PrMn2O5 (Pbam): theory against experiment

Volume
- calculated, hybrid DFT (HSE06): 11.68 Å³/atom
- calculated, r2SCAN+U: 11.82 Å³/atom
- expt.: 11.64 Å³/atom (diffraction)
- expt.: 11.60 Å³/atom (diffraction)

Density
- calculated, hybrid DFT (HSE06): 5.88 g/cm³
- calculated, r2SCAN+U: 5.81 g/cm³
- expt.: 5.9 g/cm³ (X-ray)